## orthorhombic Ta$_{2}$MoIr$_{3}$ in No. 26
LAK results
remark: doubtful: it includes the strain energy of another functional's geometry
formation energy referenced to the Pmma phases of MoIr and TaIr: -32.96 meV atom⁻¹

## cubic Y$_{2}$Mo$_{2}$O$_{7}$ in No. 227, W$_{\mathrm{Mo}}$, 1/8 substitution
DFT-PBEsol results
DOS within ~0.4 eV of E$_{F}$: 0.309 states/eV per atom
degree of spin polarisation around E$_{F}$: 78.10 %
total spin moment per cell: 15.99 μ_B
largest local magnetic moment (spin contribution): 1.367 μ_B

## tetragonal KNaMoO$_{2}$F$_{4}$(100) surface in No. 129, film 6.0 angstroms in thickness
DFT-PBEsol results
conduction band minimum below the vacuum level: 4.78 eV

## W3Mo3Cr2N8 in P3m1, C substituting for N (site 8 of 8), 12.5% C
DFT-HSE06 results
DOS within ~0.4 eV of E$_{F}$: 0.328 states/eV per atom

## monoclinic Sc$_{2}$Pd$_{2}$Ge$_{3}$ in No. 11
DFT-HSE06 results
DOS within ~0.4 eV of E$_{F}$: 0.368 states/eV per atom

## 1T-NbSe$_{2}$
rVV10 results
mean atomic volume: 22.7 Å³ per atom
measured: NbSe2 (P-6m2): volume 21.56 Å³/atom (diffraction)

## trigonal ZrPdAs in No. 157, Al$_{\mathrm{As}}$ (next to 3 Pd and 6 Zr), 1/9 substitution
HSE03 results
remark: doubtful: the average over energy may be far from the value at the Fermi level itself, and can even change the other way
DOS within ~0.4 eV of E$_{F}$: 0.516 states/eV per atom

## monoclinic Ta$_{3}$In$_{2}$Se$_{6}$ in No. 5, V$_{\mathrm{In}}$ (q = 0), 33-atom simulation cell, with respect to the elemental phases
DFT-HSE06 results
remark: doubtful: it includes the strain energy of another functional's geometry
energy of formation: -0.15 eV